| Crystal | Symmetry | Case | Functional | Remark | Result | experiment |
|---|---|---|---|---|---|---|
| Fe6InSb | P4/mmm | - | LDA | - | density of states within about 0.2 eV of the Fermi level 0.950 states/eV per atom; spin polarisation near the Fermi level -72.04 %; largest spin moment on one atom 2.254 μB; magnetocrystalline anisotropy (positive for an easy axis) 0.007 meV/atom; magnetocrystalline anisotropy per volume (positive for an easy axis) 0.093 MJ/m³; orbital moment of the most magnetic element 0.064 μB | - |
| monoclinic C10H4F3NO2S | P21/c, #14 | - | r²SCAN+D3(BJ) | - | volume 11 Å³/atom | volume = 11.35 Å³/atom (120 K, diffraction) |
| CoCu6Al | P4/mmm | - | PBEsol | - | net magnetic moment 0.0 μB/atom | - |
| tetragonal HgPbS2 | P4/mmm, #123 | constrained to the PbCdS2 lattice | HSE06 | - | computed band gap 0.0 eV | - |
| triclinic C2N2Se2Sn | P-1, #2 | under an applied pressure of 3 GPa | HSE06 | - | computed band gap 2.8 eV | - |
| cubic Ga4Mn | Im-3m, #229 | - | v2-sregTM | not the ground state | computed band gap 0.0 eV | band gap = 0 eV (a metal, no gap) |
| monoclinic Au5Ir | C2/m, #12 | - | HSE06 | - | density of states within about 0.2 eV of the Fermi level 0.282 states/eV per atom; spin polarisation near the Fermi level 1.52 %; largest spin moment on one atom 0.834 μB | - |
| hexagonal Bi2O9Si3 | P63/m, #176 | -0.75% (10-10) biaxial strain | SevenNet-l3i5 (machine-learned potential) | - | energy relative to the unstrained cell 0.562 meV/atom; mean in-plane stress, positive in tension -0.847 GPa | - |
| rhombohedral MgN2V | R-3m, #166 | non-spin-polarized | LDA | - | density of states within about 0.4 eV of the Fermi level 0.491 states/eV per atom | - |
| rhombohedral Bi2CuK4Rb | R-3m, #166 | - | r2SCAN | - | volume 38 Å³/atom | - |
| trigonal AlAsGaP | P3m1, #156 | +3% (0001) biaxial strain | PBEsol | doubtful | static dielectric constant 14 | - |
| trigonal Ag7Cu2 | P-31m, #162 | under an applied pressure of 12 GPa | optB86b-vdW | - | density of states within about 0.2 eV of the Fermi level 0.229 states/eV per atom | - |
| ScPt5Sn2 | I4/mmm | - | r2SCAN | - | volume 17 Å³/atom | - |
| monoclinic Cl3OSb | C2/m, #12 | - | LDA | doubtful: it includes the strain energy of another functional's geometry | formation energy -0.9 eV/atom | - |
| tetragonal GeSe2 (germanium diselenide) | I-42d, #122 | under an applied pressure of 2 GPa | r²SCANh | - | computed smallest direct gap 2.762 eV | GeSe2 (P21/c) at ambient pressure: band gap = 2.74 eV (at an unstated temperature) |
| Ta7Nb | Pmmm | - | MACE-MPA-0 (machine-learned potential) | - | shear modulus (Hill average) 32.08 GPa; Young's modulus (Hill average) 91.26 GPa; Poisson's ratio (Hill average) 0.422; longitudinal speed of sound in a polycrystal 3.933 km/s; transverse speed of sound in a polycrystal 1.442 km/s; elastic Debye temperature 185.0 K | - |
| Ti2Mo8AlNi | P-1 | at 6 GPa | r2SCAN | - | longest distance from Al to its first shell of neighbours 3.158 Å; change in volume -2.715 % | - |
| tetragonal FeGa2IrLa | I-4m2, #119 | - | MACE-MPA-0 (machine-learned potential) | doubtful: it relaxed to a cell whose proportions differ from the given one's by over 8% | shear modulus (Hill average) 16.23 GPa; Young's modulus (Hill average) 45.79 GPa; elastic constant C11 117.5 GPa; elastic constant C12 61.64 GPa; elastic constant C13 74.28 GPa; elastic constant C33 110.5 GPa | - |
| tetragonal CoIn3Ni2 | P4/mmm, #123 | - | SevenNet-0 (machine-learned potential) | - | elastic constant C44 32.22 GPa; Poisson's ratio (Hill average) 0.452; longitudinal speed of sound in a polycrystal 4.016 km/s; transverse speed of sound in a polycrystal 1.189 km/s; elastic Debye temperature 161.9 K | - |
| rhombohedral Al3CuRh4 | R-3m, #166 | +0.5% [1-100] uniaxial strain | PBEsol | - | volume 13 Å³/atom | - |
| rhombohedral Br6GeSr | R-3m, #166 | - | HSE06 | doubtful: it relaxed to a cell whose proportions differ from the given one's by over 8% | volume 43 Å³/atom | - |
| monoclinic In2Ni2Sr | C2/m, #12 | - | r2SCAN | - | formation energy -0.3 eV/atom | - |
| monoclinic C14H24Si2 | C2/m, #12 | - | M05-2X | - | computed smallest direct gap 8.485 eV | - |
| trigonal Hg2Se5Sn4Te | P3m1, #156 | - | PBEsol | - | volume 26 Å³/atom | - |